{"formula": "P42/ncm AuI(001) on I4/mmm Sr2TiO4(001)", "xc": "r²SCAN+rVV10 with HSE06 band edges", "valence offset (film less substrate) [eV]": 0.609, "conduction offset (film less substrate) [eV]": -0.824}
{"formula": "Rh (100) on triclinic HfZrO4 (001) [baddeleyite (001)]", "xc": "r²SCAN+rVV10", "shortest distance across [Å]": 2.06, "interface dipole [eV]": 0.480}
{"formula": "SrCN2 (11-20) on CuInS2 (101), coincidence cell 2", "xc": "r²SCAN+rVV10", "work of separation [J/m²]": 1.32, "shortest distance across [Å]": 2.14, "interface dipole [eV]": -2.17}
{"formula": "R-3m PtCoO2(0001) on Fm-3m SrTe(100)", "xc": "r²SCAN+rVV10", "remark": "this method failed a lab check: work of separation", "work of separation [J/m²]": 2.32}
{"formula": "Nb2Se3 (10-1) on Cu (100), coincidence cell 2", "xc": "r²SCAN+rVV10", "work of separation [J/m²]": 1.33, "shortest distance across [Å]": 2.36, "contact potential [eV]": 0.248}
{"formula": "hexagonal perovskite Ba5Nb4O15", "experiment": "band gap = 3.59 eV (powder, UV-vis diffuse reflectance)", "xc": "an optimally tuned hybrid with spin-orbit coupling", "calculated band gap [eV]": 4.65}
{"formula": "P63/mmc Re(0001) on Pnna BiNbO4(010)", "xc": "r²SCAN+rVV10", "shortest distance across [Å]": 2.38, "interface dipole [eV]": 1.66}
{"formula": "HoMg (110) on Sb2S3 (101), coincidence cell 2", "xc": "r²SCAN+rVV10", "remark": "this method failed a lab check: work of separation", "work of separation [J/m²]": 2.50}
{"formula": "Ni3P (110) on cubic ZnS (110)", "xc": "r²SCAN+rVV10", "remark": "this method failed a lab check: work of separation", "work of separation [J/m²]": 0.949}
{"formula": "Sc4C3 (100) on MgS (100)", "xc": "r²SCAN+rVV10", "work of separation [J/m²]": 0.836, "shortest distance across [Å]": 2.52, "interface dipole [eV]": -0.0498}
{"formula": "Rh(111) on GeO2(101) (rutile structure)", "xc": "r²SCAN+rVV10", "remark": "this method failed a lab check: a work of adhesion's change between two substrates", "work of separation [J/m²]": 1.73, "work of adhesion (at most twice the metal's surface energy) [J/m²]": 1.73, "contact angle [degrees]": 111}
{"formula": "TaN (11-20) (P-6m2) on AlGa3N4 (010) [wurtzite (11-20)]", "xc": "r²SCAN+rVV10", "shortest distance across [Å]": 2.03, "interface dipole [eV]": 0.392}
{"formula": "P-6m2 InSe(0001) on P21/m Zn3Mo2O9(001)", "xc": "r²SCAN+rVV10", "work of separation [J/m²]": 0.340, "shortest distance across [Å]": 2.81, "interface dipole [eV]": -0.618}
{"formula": "LaRh (010) on HoAuSn (110)", "xc": "r²SCAN+rVV10", "shortest distance across [Å]": 2.83, "interface dipole [eV]": -1.24}
{"formula": "MgGeP2 (100) on Cu2O (111)", "xc": "r²SCAN+rVV10 with HSE06 band edges", "valence offset (film less substrate) [eV]": 0.113, "conduction offset (film less substrate) [eV]": 0.246}
{"formula": "CoPt (100)/InGaSb2 (100) [zincblende (110)]", "xc": "r²SCAN+rVV10 with HSE06 band edges", "remark": "this method failed a lab check: a barrier's change between two metals on one substrate", "electron barrier [eV]": -0.0221, "hole barrier [eV]": 0.135}